- NbP (I4_1md): DFT-PBE (remark: without LO-TO splitting) highest zone-center phonon frequency 382 cm⁻¹ [experiment: highest zone-centre phonon = 391 cm⁻¹ (single crystal, Raman at room temperature)]
- MgSiO3 (Cm): rigid-ion Morse (force field) (remark: without LO-TO splitting) highest zone-center phonon frequency 964 cm⁻¹ [experiment: MgSiO3 (R-3): highest zone-centre phonon = 802 cm⁻¹ (powder, 293 K, Raman spectroscopy)]
- HfTi3Si8 (C222): PET-MAD-S 1.6 (machine-learned potential) (remark: without LO-TO splitting) highest zone-center phonon frequency 410 cm⁻¹
- MgCuNF (P3m1): DFT-PBE (remark: without LO-TO splitting) highest zone-center phonon frequency 658 cm⁻¹
- 3R-MoSe2 (R3m): PBE+D3(BJ) (remark: without LO-TO splitting) highest zone-center phonon frequency 346 cm⁻¹ [experiment: MoSe2 (2H, P63/mmc): highest zone-centre phonon = 353 cm⁻¹ (few layers, film, 2 layers, 300 K, confocal Raman)]
- calcite-type LuBO3, on the lattice of InBO3: DFT-PBE (remark: without LO-TO splitting) highest zone-center phonon frequency 1258 cm⁻¹
- Zn2SeTe (R3m): DFT-PBEsol (remark: without LO-TO splitting) highest zone-center phonon frequency 214 cm⁻¹
- K2Au2I3Br3 (Fmm2): SevenNet-0 (machine-learned potential) (remark: without LO-TO splitting) highest zone-center phonon frequency 200 cm⁻¹